| Compound | Space group | Case | Method | Remark | Result | observed |
|---|---|---|---|---|---|---|
| HgPbO3 | R32 | - | PBEsol | doubtful | N(E) within ~0.2 eV of E$_F$ 0.167 states/eV per atom | - |
| ordered Si$_{0.5}$Ge$_{0.5}$ | P6$_3$/mmc | - | MS2 | - | N(E) within ~0.2 eV of E$_F$ 0.358 states/eV per atom; relative energy E$_{rel}$ (reference: P3m1 structure) 417.3 meV per atom | - |
| Ti | Im$\bar{3}$m | - | PBEsol | - | N(E) within ~0.2 eV of E$_F$ 2.158 states/eV per atom; mean Fermi velocity ⟨v$_F$⟩ 3.088 10⁵ m/s; ħω_p (directional average) 6.171 eV; mean ρ$_0$ × λ over crystal directions 4.572 10⁻¹⁶ Ω m²; total energy relative to the hexagonal close-packed (A3) phase 102.8 meV per atom | Ti (P63/mmc): plasma energy 2.52 eV (Drude fit by eye to infrared optical constants) |
| 1T-NiTe$_2$ | P$\bar{3}$m1 | - | rev-vdW-DF2 | - | N(E) within ~0.2 eV of E$_F$ 0.558 states/eV per atom | - |
| TaPt2Se6 | C2/m | - | r²SCAN+D3(BJ) | - | N(E) within ~0.2 eV of E$_F$ 0.457 states/eV per atom | - |
| bcc Ag | - | - | MS2 | - | N(E) within ~0.2 eV of E$_F$ 0.279 states/eV per atom; mean Fermi velocity ⟨v$_F$⟩ 13.78 10⁵ m/s | - |
| PtCoSi$_2$ | Pmc2$_1$ | -2.4% uniaxial strain along [100] | PBE | - | N(E) within ~0.2 eV of E$_F$ 0.275 states/eV per atom; strain energy per atom 3.013 meV per atom; σ (uniaxial, tension positive) -2.672 GPa | - |
| TaMo | R-3m | - | WC | - | N(E) within ~0.2 eV of E$_F$ 0.924 states/eV per atom; mean Fermi velocity ⟨v$_F$⟩ 5.796 10⁵ m/s | - |
| GeCSi$_6$ | Pm | - | GFN1-xTB (tight binding) | - | N(E) within ~0.2 eV of E$_F$ 0.076 states/eV per atom | - |
| ordered PbSi$_{0.5}$Ge$_{1.5}$ | Cm | - | LDA | - | N(E) within ~0.2 eV of E$_F$ 0.062 states/eV per atom | - |
| BaZrGa$_2$Pb$_2$ | Amm2 | on the lattice of CaZrGa2Pb2 | PBE | - | N(E) within ~0.2 eV of E$_F$ 0.538 states/eV per atom | - |
| CoZnO$_2$ | P3m1 | - | PBE | not the ground state; doubtful | N(E) within ~0.2 eV of E$_F$ 0.360 states/eV per atom; near-E$_F$ spin polarization -95.90 % | - |
| VMoN$_2$ | P6$_3$/mmc | -0.8% biaxial strain in the (0001) plane | PBE | - | N(E) within ~0.2 eV of E$_F$ 0.297 states/eV per atom; strain energy per atom 2.776 meV per atom; mean biaxial stress (tension positive) -5.959 GPa | - |
| MgLaHg$_2$ | Fm$\bar{3}$m | - | PBEsol | - | N(E) within ~0.2 eV of E$_F$ 0.500 states/eV per atom; mean Fermi velocity ⟨v$_F$⟩ 7.115 10⁵ m/s | - |
| MoPt | P$\bar{3}$m1 | - | TPSS | - | N(E) within ~0.2 eV of E$_F$ 1.060 states/eV per atom | - |
| HfVS4 | P-3m1 | -1.2% biaxial strain in the (0001) plane | rev-vdW-DF2 | doubtful | N(E) within ~0.2 eV of E$_F$ 0.258 states/eV per atom; near-E$_F$ spin polarization 70.49 %; largest on-site spin moment 1.047 μ_B; strain energy per atom 3.179 meV per atom | - |
| SiNbCN | P4/mmm | - | PBE | - | N(E) within ~0.2 eV of E$_F$ 0.493 states/eV per atom; mean Fermi velocity ⟨v$_F$⟩ 6.592 10⁵ m/s; ħω_p (directional average) 8.040 eV; unscreened plasma energy in the basal plane 8.121 eV; c-axis Drude plasma frequency 7.876 eV; mean ρ$_0$ × λ over crystal directions 5.883 10⁻¹⁶ Ω m² | - |
| HfTi$_2$NbSi$_4$ | Pmmm | +2.4% biaxial strain in the (001) plane | r²SCAN | - | N(E) within ~0.2 eV of E$_F$ 0.541 states/eV per atom; strain energy per atom 8.855 meV per atom; mean biaxial stress (tension positive) 3.630 GPa | - |
| α-Ca | - | - | PBEsol | doubtful: the average over energy may be far from the value at the Fermi level itself, and can even change the other way | N(E) within ~0.2 eV of E$_F$ 1.290 states/eV per atom | - |
| AgGa$_2$ | P4/mmm | - | r²SCAN | - | N(E) within ~0.2 eV of E$_F$ 0.324 states/eV per atom; mean Fermi velocity ⟨v$_F$⟩ 10.06 10⁵ m/s | - |
| TaNb$_2$N$_3$ | P$\bar{6}$m2 | - | AM05 | - | N(E) within ~0.2 eV of E$_F$ 0.094 states/eV per atom | - |
| Ir$_3$In | Pm$\bar{3}$m | - | r²SCAN | - | N(E) within ~0.2 eV of E$_F$ 0.983 states/eV per atom | - |
| AsTe | Fm$\bar{3}$m | - | r²SCAN | doubtful | N(E) within ~0.2 eV of E$_F$ 0.514 states/eV per atom; mean Fermi velocity ⟨v$_F$⟩ 15.10 10⁵ m/s | - |
| LaOs3Si2 | P6/mmm | +2% uniaxial strain along [11-20] | PBE | doubtful | N(E) within ~0.2 eV of E$_F$ 0.872 states/eV per atom | - |